Computed values

| crystal | space group | case | method | remark | result | measured |
|---|---|---|---|---|---|---|
| PtUAs2 | P4/nmm | - | PET-OMat-S (machine-learned potential) | - | volume 18.9 Å³/atom | - |
| C4H6AuF6N2P | Pa-3 | uniaxial [110] strain of +2%, laterally clamped | rVV10 | - | nearest-neighbor distance averaged over all atoms 1.346 angstrom; minimum first-shell distance around P 1.648 angstrom; longest P–X distance (X = first-shell neighbor) 1.649 angstrom | - |
| PbLa2Nb2O9 | I4/mmm | on the lattice of BaLa2Nb2O9 | rMS-RPBEl | - | m_e* 0.46 mₑ | - |
| ordered Hf1.5Ti1.5Ir | R32 | - | r2SCAN+rVV10 | - | enthalpy of formation -0.52 eV atom⁻¹ | - |
| 4H-SiC | - | - | HSE06 hybrid DFT | - | calculated band-gap energy 3.18 eV | band gap = 3.26 eV (4H polytype) |
| ZrTi3Se12 | Cm | +1% uniaxial strain along [100] | GFN1-xTB (tight binding) | doubtful | total energy per atom referenced to zero strain 1.418 meV per atom; uniaxial tensile stress (negative in compression) 2.228 GPa | - |
| ordered Ge0.5Si3.5C | R3m | (11-20)-plane biaxial strain: -1.5%, cell clamped out of plane | GFN1-xTB (tight binding) | - | density of states N(E) averaged over approximately E_F ± 0.2 eV 0.076 states/eV per atom | - |
| Ag6Ta7 | R-3m | - | r2SCAN meta-GGA | - | volume 17.6 Å³/atom | - |